Simulation summary

Q: What does rMS-RPBEl give for ordered Mg0.5Zn0.5O (P4/nmm) (-1.5% uniaxial strain along [100])?
A: The calculated smallest valence-to-conduction band gap at the same k-point is 2.951 eV.
In experiments on Mg0.5Zn0.5O (alloy, P63mc), the band gap is 4.5 eV (film).

Q: What does HSE03 give for Hf2PbGeO8 (Cmm2)?
A: The calculated smallest valence-to-conduction band gap at the same k-point is 2.646 eV.

Q: What does revPBE0+SOC give for ordered Sc0.5Ga0.5N (Pmmn)?
A: The calculated smallest valence-to-conduction band gap at the same k-point is 3.475 eV.

Q: What does HSE06 give for In2GaN3 (P-3m1) (+1.5% uniaxial strain along [0001])?
A: The calculated smallest valence-to-conduction band gap at the same k-point is 1.529 eV.

Task: estimate the HSE06+D3 result for AlSCl (P3m1).
Answer: calculated smallest valence-to-conduction band gap at the same k-point 5.180 eV

Q: What does GFN1-xTB (tight binding) give for ordered Si0.5Ge0.5 (P3m1) (at 1.5 GPa)?
A: The calculated smallest valence-to-conduction band gap at the same k-point is 1.120 eV.

Task: estimate the rev-vdW-DF2 result for As4O7 (P-1).
Answer: calculated smallest valence-to-conduction band gap at the same k-point 2.614 eV

Q: What does HSE06 give for zinc metagermanate (R-3) (on the lattice of ZnSnO3)?
A: The calculated smallest valence-to-conduction band gap at the same k-point is 2.848 eV.

Task: estimate the HSE06 result for germanium disulfide (I-42d).
Answer: calculated smallest valence-to-conduction band gap at the same k-point 3.923 eV

Q: What does PBEsol give for rubidium iodate (Pmn2_1) (on the lattice of CsIO3)?
A: The calculated smallest valence-to-conduction band gap at the same k-point is 2.763 eV.
As measured, unstrained RbIO3 (R3m) has a band gap of 4.0 eV (powder).

Task: estimate the r2SCAN+rVV10 result for ScLuTe3 (Cmc2_1).
Answer: calculated smallest valence-to-conduction band gap at the same k-point 0.952 eV

Q: What does HSE06 give for ordered AlAs0.8Sb0.2 (I-4)?
A: The calculated smallest valence-to-conduction band gap at the same k-point is 2.400 eV.